Task: estimate the r2SCAN meta-GGA result for CaLaH4F (R3m, no. 160).
Answer: highest Γ-point phonon frequency without LO–TO splitting 1150 1/cm, strongest IR peak intensity normalized to the sum of all IR intensities 33 %, integrated molar absorption coefficient of the strongest IR line 4746 km/mol per formula unit and total integrated infrared absorption intensity per unit volume 168.48 km/mol per Å³

Q: What does r2SCAN+rVV10, for the best-conducting or the mean polarisation give for the tin telluride SnTe (Pm-3m, no. 221)?
A: The lowest plasmon energy (best-conducting or mean polarization) is 15.55 eV.

Task: estimate the r2SCAN meta-GGA result for the lithium platinum hydride LiPtH2 (Pmmm, no. 47).
Answer: mean atomic volume 9.3 A^3/atom

Q: What does r2SCAN meta-GGA give for Au2CuAl (Fm-3m)?
A: The degree of current spin polarization (negative when minority-spin dominated) is 0.0 %, the lowest plasma frequency ωp along any direction is 9.00 eV, the ħω_p (largest principal component) is 9.00 eV, the ρ0λ is 8.4 10⁻¹⁶ Ω m², the ρλ figure of merit along the optimum axis is 8.4 10⁻¹⁶ Ω m² and the resistivity times electron mean free path along the axis where the product is largest is 8.4 10⁻¹⁶ Ω m².

Q: What does r2SCAN meta-GGA give for the strontium niobium oxide Sr2Nb2O7 (P21, no. 4)?
A: The volumetric mass density is 5.17 g/cc, the signed distance to the hull of all other phases (positive above) is -10 meV/atom and the energy of cohesion is 6.51 eV per atom.
Experimentally, Sr2Nb2O7 (Cmc21) has a density of 5.206 g/cm³ (from XRD lattice parameters).

Task: estimate the r2SCAN meta-GGA result for NiCr2Se2S2 (C2/m, no. 12).
Answer: effective mass of electrons 1.69 m0

Task: estimate the r2SCAN+rVV10 result for GeSiAs2Se2 (Pnna, no. 52).
Answer: lowest Γ-point optical vibrational wavenumber 25 1/cm and maximum zone-center phonon frequency with LO-TO splitting 458 1/cm

Q: What does r2SCAN meta-GGA give for Si3(BO3)4 (I-43d, no. 220)?
A: The mean atomic volume is 13.9 A^3/atom.

Q: What does r2SCAN+D4, averaged at 300 K give for LiPH2Se2 (C2/m, no. 12)?
A: The average effective mass of holes is 1.05 m0.

Q: What does r2SCAN meta-GGA give for Ba4Ti3Si3O16 (Cmc21, no. 36)?
A: The mean atomic volume is 15.1 A^3/atom.

Task: estimate the r2SCAN meta-GGA result for Na5PbSb (R3m).
Answer: volumetric mass density 3.84 g/cc, energy of cohesion 1.86 eV per atom and N(EF) 0.357 per eV per atom

Q: What does r2SCAN meta-GGA give for intermetallic Li2Cd2In (R-3m, no. 166)?
A: The heat of formation is -0.23 eV per atom.

Q: What does r2SCAN, of the electrons alone, at long wavelengths give for the potassium palladium selenide K2PdSe2 (Immm, no. 71)?
A: The Δn is 1.091 and the RI is 2.433.

Q: What does r2SCAN meta-GGA give for the lithium copper aluminum silicide Li2CuAlSi2 (P-4m2, no. 115)?
A: The ρ(300 K) is 12.4 μΩ·cm.

Q: What does r2SCAN meta-GGA give for CsAgO2 (Cmcm)?
A: The computed VBM–CBM gap is 1.51 eV.

Q: What does anisotropic Eliashberg theory in PBEsol give for the strontium gold germanide SrAu2Ge2 (I4/mmm, no. 139)?
A: The anisotropic Eliashberg Tc is 1.6 K.

Task: estimate the HSE06 hybrid DFT result for Hf2GeN2I4 (Pm, no. 6).
Answer: computed smallest direct gap 2.42 eV

Q: What does r2SCAN+rVV10 give for Sn2SiS4 (P21) (remark: without LO-TO splitting)?
A: The top zone-centre optical mode is 545 1/cm.

Task: estimate the r2SCAN+rVV10 with independent particles and r2SCAN+rVV10's gap result for Cs2TeI6 (Fm-3m).
Answer: IPA optical dielectric constant 6.83 and difference in optical absorption threshold between polarizations 0.00 eV

Q: What does r2SCAN+rVV10, from the optical spectrum give for the sodium tantalum oxide NaTa2O5 (Cmmm, no. 65)?
A: The Drude plasma energy ħω_p is 3.85 eV.

Q: What does r2SCAN with independent particles and HSE06's gap give for Sr6Si2NH (I4/m) (gap: HSE06, wavelength: 589, thickness: 500)?
A: The IPA optical dielectric constant is 11.13.

Task: estimate the HSE06 hybrid DFT result for the bismuth iodide BiI3 (P-31m, no. 162).
Answer: computed smallest direct gap 2.88 eV
In experiments on BiI3 (R-3), the smallest direct gap is 1.96 eV (single crystal, spectroscopic ellipsometry).

Q: What does r2SCAN meta-GGA give for K2NiF4-type Ba2ZrO4?
A: The optical dielectric constant calculated with r2SCAN is 4.15.

Task: estimate the r2SCAN meta-GGA result for LiCu2P2 (I4/mmm).
Answer: ρph(300 K) along the best-conducting direction (r2SCAN) 8.52 μΩ·cm, ρ_max/ρ_min over crystal directions in r2SCAN 1.3, Ziman resistivity ρe-ph at T = 77 K (r²SCAN) 1.37 μΩ·cm, relative temperature coefficient of the electron-phonon resistivity, d(ln ρ)/dT, at 300 K 0.384 % per K, Drude relaxation time at 300 K (r2SCAN) 20.3 fs and r2SCAN plasma frequency 4.90 eV

Q: What does HSE06 hybrid DFT give for PbSb2Se2S2 (R-3m, no. 166)?
A: The computed VBM–CBM gap is 0.44 eV.

Task: estimate the G0W0 from r2SCAN result for Mg2BeP2 (P3m1) (start: r²SCAN).
Answer: minimum over k of Ec(k) − Ev(k) in r2SCAN-based G0W0 2.98 eV and ΔEg (direct minus fundamental, G0W0 from r²SCAN) 1.23 eV

Q: What does r2SCAN, from the optical spectrum give for Lu2Mg3Pd5 (R-3m)?
A: The Drude plasma energy ħω_p is 6.22 eV.

Q: What does r2SCAN meta-GGA give for Y3Co6Sn5 (Immm)?
A: The heat of formation is -0.33 eV per atom.

Task: estimate the r2SCAN meta-GGA result for the thorium tungsten oxide ThW2O8 (I-4, no. 82).
Answer: volumetric mass density 7.55 g/cc, signed distance to the hull of all other phases (positive above) 43 meV/atom and energy of cohesion 6.84 eV per atom

Task: estimate the r2SCAN meta-GGA result for the indium tungsten oxide In2W2O7 (P-1, no. 2).
Answer: mean atomic volume 17.4 A^3/atom

Task: estimate the r2SCAN, averaged at 300 K result for rhombohedral Bi2Te3.
Answer: average effective mass of holes 0.18 m0
Experimentally, it has a hole mass of 0.21 m_e (300 K).

Q: What does r2SCAN meta-GGA give for CsCl-type CaTl?
A: The net magnetic moment μ is 0.00 μ_B/atom.